First-principles data

1. CrSn2O6 [P42/mnm]: PBEsol volume 11.2 Å3/atom
2. Mg2SeTe [P-4m2, No. 115]: HSE06@PBE theoretical min. direct gap 2.757 eV
3. Pt5SSe8Te [P3m1, No. 156], +2.25% isotropic strain within the (0001) plane: r2SCAN+D3(BJ) strain along the (0001) plane normal -5.232 %
4. C6H10N4O [P-1, No. 2], at a pressure of 0.5 GPa: DD-RSH-CAM theoretical min. direct gap 7.492 eV
5. AuS2V [R-3m, No. 166], at a pressure of 20 GPa: PBEsol volume 14.1 Å3/atom [measured: AuS2V (P63/mmc) at ambient pressure: volume = 16.49 Å³/atom (diffraction)]
6. CrTi2 [I4/mmm, No. 139]: r2SCAN enthalpy of formation 0.16 eV atom⁻¹
7. CoNi3 [P-6m2, No. 187]: MEAM (force field) volume 11.0 Å3/atom
8. Cd2PbSe4Zn [P1, No. 1]: HLE16 theoretical band-gap energy 2.07 eV